Q: What does PBEsol give for Ta<sub>2</sub>Fe in P-3m1 (at 2.5 GPa) (remark: without LO-TO splitting)?
A: The highest zone-center phonon is 224 cm-1.

Q: What does HSE06 give for Ga4B2N4AsP in Cm?
A: The calculated smallest direct gap is 2.011 eV.

Task: estimate the PET-MAD-S 1.6 (machine-learned potential) result for Sn<sub>5</sub>Se<sub>4</sub>Te in I4/mmm.
Answer: formation energy -0.38 eV/atom

Task: estimate the PET-MAD-S 1.6 (machine-learned potential) result for chalcopyrite BeSiN<sub>2</sub>.
Answer: lowest optical phonon at the zone centre (negative if imaginary) 462.8 cm⁻¹

Task: estimate the mBEEF result for Ti<sub>2</sub>Rh in I4/mmm (-3% uniaxial strain along [001]).
Answer: density of states within about 0.2 eV of the Fermi level 0.442 states/eV per atom, mean Fermi velocity 4.121 10⁵ m/s, energy relative to the unstrained cell 10.16 meV/atom and uniaxial stress, positive in tension -6.300 GPa

Task: estimate the EAM (force field) result for AlMo5 in Cmmm.
Answer: bulk modulus 198 GPa

Q: What does r2SCAN give for Ag<sub>3</sub>PS<sub>4</sub> in Pmn2<sub>1</sub> (-0.5% biaxial strain in the (100) plane)?
A: The volume is 21.4 Å³/atom.
In the lab, unstrained Ag3PS4 (Pmn21) shows a volume of 21.32 Å³/atom (diffraction).

Q: What does r2SCAN+D3(BJ) give for K<sub>2</sub>YBiS<sub>4</sub> in P2/m?
A: The static dielectric constant is 19.2.